CuPt-ordered AlAs<sub>2</sub>Ga was studied in r²SCAN, where its volume equals 22.8 Å³/atom.
Ni<sub>2</sub>Sn<sub>3</sub> intermetallic (P-3m1, no. 164) was studied in HISS (remark: doubtful: it relaxed to a cell whose proportions differ from the given one's by over 8%), where its volume equals 18.2 Å³/atom.
Within BEEF-vdW, TiNbMoCu intermetallic (Pmmm, no. 47) (m/n superlattice, m = 1, n = 1) is found to have a volume of 15.8 Å³/atom.
Within r²SCAN+D3(BJ), aluminum gallium telluride (AlGaTe<sub>2</sub>) (P4/mmm, no. 123) (m/n superlattice, m = 1, n = 1) is found to have a volume of 24.4 Å³/atom.
Within PBEsol, LaAuCuSn<sub>2</sub> intermetallic (P4/nmm, no. 129) is found to have a volume of 22.1 Å³/atom.
hafnium titanium tungsten nitride (HfTiW<sub>4</sub>N<sub>2</sub>) (P4mm, no. 99) (m/n superlattice, m = 1, n = 1) was studied in MACE-MPA-0 (machine-learned potential), where its volume equals 13.5 Å³/atom.
ScPtPdZn intermetallic (I-4m2, no. 119) was studied in r²SCAN, where its volume equals 15.7 Å³/atom.
cubic perovskite BaO<sub>3</sub>Zr was studied in MACE-MPA-0 (machine-learned potential), where its volume equals 15.4 Å³/atom. Experiment gives BaO3Zr (Pm-3m) a volume of 14.73 Å³/atom (diffraction).
Within HSE06, CdO<sub>3</sub>Si (Pm-3m, no. 221) is found to have a volume of 9.1 Å³/atom. When CdO3Si (P21/c) is measured, the volume is 12.62 Å³/atom (293 K, diffraction).
Within PBEsol, copper thallium indium selenide (Cu<sub>2</sub>TlInSe<sub>4</sub>) (I-4, no. 82) (m/n superlattice, m = 1, n = 1) is found to have a volume of 24.5 Å³/atom.
CaPb2Se3 (Immm) was studied in SevenNet-0 (machine-learned potential), where its volume equals 29.0 Å³/atom.
BaSrZr2As4 (P-3m1) (2 + 2 superlattice) was studied in SevenNet-0 (machine-learned potential), where its volume equals 26.4 Å³/atom.
zinc tin telluride (ZnSnTe<sub>2</sub>) (P-3m1, no. 164) (m/n superlattice, m = 3, n = 3) was studied in SG4, where its volume equals 26.2 Å³/atom.
FeReAu<sub>2</sub>Ga<sub>4</sub> intermetallic (Pmm2, no. 25) (m/n superlattice, m = 1, n = 1) was studied in r²SCAN (remark: doubtful), where its volume equals 15.8 Å³/atom.
Within PBEsol, CGa<sub>2</sub>NY<sub>6</sub> (P4/mmm, no. 123) (m/n superlattice, m = 2, n = 2) is found to have a volume of 21.4 Å³/atom.
Within PBEsol, AgAuHfHgLi<sub>2</sub> (Pm, no. 6) (m/n superlattice, m = 1, n = 1) is found to have a volume of 17.4 Å³/atom.
6R-S<sub>2</sub>Ta was studied in rVV10, where its volume equals 19.9 Å³/atom. In the lab, S2Ta (Fmm2) shows a volume of 35.06 Å³/atom (diffraction).
CdHfPd<sub>2</sub> intermetallic (Fm-3m, no. 225) was studied in PET-MAD-S 1.6 (machine-learned potential), where its volume equals 17.4 Å³/atom.
RuB (P-6m2) was studied in r²SCAN, where its volume equals 10.1 Å³/atom.
Within PET-OMat-S (machine-learned potential), Nb3TaTiMo2 (R-3m) (2 + 2 superlattice) is found to have a volume of 17.3 Å³/atom.
Within HSE06, AlAuCuSc<sub>4</sub>Zn (P3m1, no. 156) (m/n superlattice, m = 3, n = 3) is found to have a volume of 18.9 Å³/atom.
Within PBEsol, Ir<sub>4</sub>CoPtNi<sub>2</sub> intermetallic (P-4m2, no. 115) (m/n superlattice, m = 1, n = 1) is found to have a volume of 12.8 Å³/atom.
Within HSE06, BiInSeTe (R3m, no. 160) (m/n superlattice, m = 1, n = 1) is found to have a volume of 31.3 Å³/atom.
MnFeCo intermetallic (Cmmm, no. 65) (m/n superlattice, m = 1, n = 1) was studied in PBEsol, where its volume equals 10.8 Å³/atom.
Within r²SCAN, Ni<sub>2</sub>Sn<sub>2</sub>Al intermetallic (P-3m1, no. 164) is found to have a volume of 16.6 Å³/atom.
Within MACE-MPA-0 (machine-learned potential), GdTi2Ir2 (I4/mmm) is found to have a volume of 19.7 Å³/atom.
Within MS0, YIrAs (I41md) is found to have a volume of 19.9 Å³/atom.
Within HSE06+D3, SSeSn (P3m1, no. 156) (m/n superlattice, m = 2, n = 2) is found to have a volume of 25.1 Å³/atom.
LaAg<sub>2</sub>Al<sub>2</sub> intermetallic (I4/mmm, no. 139) was studied in r²SCAN, where its volume equals 21.5 Å³/atom.
Within PBEsol, Bi<sub>2</sub>CuFe<sub>3</sub>Sb<sub>2</sub>Te<sub>4</sub> (P1, no. 1) (m/n superlattice, m = 2, n = 2) (remark: not the ground state) is found to have a volume of 28.2 Å³/atom.
AsMgPSi (I2<sub>1</sub>2<sub>1</sub>2<sub>1</sub>, no. 24) (m/n superlattice, m = 1, n = 1) was studied in PET-MAD-S 1.6 (machine-learned potential), where its volume equals 22.2 Å³/atom.
LiNbO3-type MgO<sub>3</sub>Ti (R3c, no. 161) was studied in PBEsol, where its volume equals 10.2 Å³/atom. In the lab, MgO3Ti (R-3) shows a volume of 10.25 Å³/atom (diffraction).